Calculated properties

Task: estimate the mBJ result for LiCuSc₂Se₄ (I-42m, tetragonal).
Answer: calculated E_gap 1.74 eV

Task: estimate the GW (G0W0 from HSE06) result for BaSiP₂O₈ (C2/m, monoclinic) (3 GPa).
Answer: calculated E_gap 8.80 eV

Q: What does HSE06 give for WMoRuNi (Pmm2, orthorhombic)?
A: The calculated E_gap is 0.00 eV.

Task: estimate the CAM-B3LYP result for CaSnO₃ (calcium metastannate) (R-3, rhombohedral) (uniaxially strained by -3% along [11-20], zero transverse strain) (remark: doubtful: the step to a band edge, which was taken from another method's bands, may not hold here).
Answer: calculated E_gap 8.18 eV
Measurements on unstrained CaSnO3 (R-3) find a band gap of 4.4 eV (powder, optical absorption).

Task: estimate the HSE06 result for Cu₂GeSTe₂ (Cm, monoclinic).
Answer: calculated E_gap 0.00 eV

Q: What does HSE06 give for La₂NiP₂ (I4/mmm, tetragonal)?
A: The calculated E_gap is 0.00 eV.

Q: What does PBEsol give for Ti₂MoPt (Fm-3m, cubic)?
A: The calculated E_gap is 0.00 eV.

Q: What does HLE17 give for FeV (Pm-3m, cubic) (remark: doubtful)?
A: The calculated E_gap is 0.00 eV.

Task: estimate the PBEsol+D3(BJ) result for MgPbZnSe₃ (P3m1, trigonal) (with the lattice vectors of MgHgZnSe₃).
Answer: calculated E_gap 0.83 eV

Q: What does TPSS give for InAl₂P₂Sb (Imm2, orthorhombic)?
A: The calculated E_gap is 0.63 eV.

Q: What does r²SCAN give for Ba₂ErPO₆ (Fm-3m, cubic)?
A: The calculated E_gap is 0.35 eV.

Task: estimate the HISS+SOC result for Ir₂ZnGa (P4/mmm, tetragonal).
Answer: calculated E_gap 0.00 eV